DFT results

compound, space group, case, measured, functional, remark, result
CaNbPd6, P4/mmm, "Ca-site Mg, substituted fraction x = 1/4", -, r2SCAN meta-GGA, -, substitution energy 0.2 eV
CaMg14Hf, P-6m2, "neutral Mg vacancy (next to 12 Mg), 32-atom cell, from the pure elements", -, BLYP, doubtful: it includes the strain energy of another functional's geometry, formation energy 0.4 eV
Fe5Pt4, I4/mmm, -, -, PET-OMat-S (machine-learned potential), -, formation energy -0.2 eV/atom
NbNi2Al, P63/mmc, -, "NbNi2Al (Fm-3m): Debye temperature 300 K (calorimetric, low-temperature specific heat)", DFT (PBEsol), -, elastic constant C33 375.4 GPa; elastic constant C44 74.82 GPa; Poisson's ratio (Hill average) 0.299; longitudinal speed of sound in a polycrystal 6.553 km/s; transverse speed of sound in a polycrystal 3.508 km/s; elastic Debye temperature 492.7 K
Fr4OCl2, I4/mmm, "O-site P, substituted fraction x = 1/5", -, r²SCAN+D3(BJ), "doubtful: the moment doesn't fit the electron count, so bands are partly filled on this k-mesh", calculated widest gap near the Fermi level 0.531 eV; calculated gap between filled and empty levels 0.000 eV
Sc2BiSe, R3m, -, -, PET-OMAD-S (machine-learned potential), without LO-TO splitting, highest zone-center phonon frequency 245 cm-1
MgZn6Se5Te2, R3m, "neutral Zn vacancy (site 2 of 6), 42 atoms per supercell", -, BEEF-vdW, doubtful, calculated widest gap near the Fermi level 0.288 eV
HfPd4Al3, R-3m, -, -, rev-vdW-DF2, -, density of states within about 0.4 eV of the Fermi level 0.451 states/eV per atom
Ti3IrO, I4/mcm, "neutral H interstitial, 30 atoms per supercell", -, HSE06 hybrid DFT, -, density of states within about 0.4 eV of the Fermi level 0.508 states/eV per atom
RhSb3S8, R-3m, -, -, r²SCAN+rVV10, -, density of states within about 0.4 eV of the Fermi level 0.401 states/eV per atom
SrHgSn (11-20) surface, P63mc, slab thickness = 7.4 Å, -, HSE03, doubtful: it includes the strain energy of another functional's geometry, surface energy 0.6 J/m2
Mg3Pb4S7, R-3m, "neutral S vacancy (site 4 of 4), 42-atom simulation cell, with respect to the elemental phases", -, DFT-LDA, doubtful: it includes the strain energy of another functional's geometry, formation energy 3.5 eV